DFT results

r²SCAN predicts that a neutral O_i center in HfZrTa2O8 in No. 6 (24-atom host supercell) has a density of states within about 0.4 eV of the Fermi level of 0.194 states/eV per atom.
MACE-MPA-0 (machine-learned potential) predicts that PtCu5 in No. 65 has a shear modulus (Hill average) of 53.28 GPa, a Young's modulus (Hill average) of 142.6 GPa, a Poisson's ratio (Hill average) of 0.339, a longitudinal speed of sound in a polycrystal of 4.420 km/s, a transverse speed of sound in a polycrystal of 2.183 km/s and an elastic Debye temperature of 312.8 K.
GGA-PBEsol gives an In_Ga center in GaAlPAs in No. 25 (on 1 of 8 sublattice sites) a substitution energy of 0.38 eV.
GGA-PBEsol predicts that rammelsbergite (NiAs2) in No. 58 has a density of states within about 0.2 eV of the Fermi level of 0.408 states/eV per atom.
GGA-PBE gives the (100) surface of ScAlPAs in Pmn21 (8.2 Å film) (remark: doubtful: the cells may differ in a second way, such as a distortion that only some of them made, so their differences needn't come from the stated change) an electron affinity of 3.88 eV.
mBJ gives a Ga_Si center (site 4 of 5) in SnSi5C6 in No. 156 (on 1 of 15 sublattice sites) a calculated widest gap near the Fermi level of 1.485 eV and a calculated gap between filled and empty levels of 0.000 eV.
LDA predicts that La2Pd4As3P in No. 38 has a calculated band gap of 0.00 eV.
In experiments on Sb2Se3 (Pnma), the volume is 27.09 Å³/atom (diffraction). CHGNet 0.3.0+D3(BJ) (machine-learned potential) gives Sb2Se3 in Pnma a volume of 24.5 Å³ per atom.
r²SCAN gives Pt2Au in No. 15 a volume of 16.0 Å³ per atom.
LDA gives Ta2Se in No. 129 a density of states within about 0.4 eV of the Fermi level of 0.543 states/eV per atom.
PBE+D3 gives the (100) surface of AlB2N2P in Imm2 (5.1 Å film) an ionization potential of 5.17 eV.
HSE gives the (100) face of ordered AlP0.4As0.6 in No. 119 (t_film = 4.0 Å) a calculated band gap of 2.83 eV.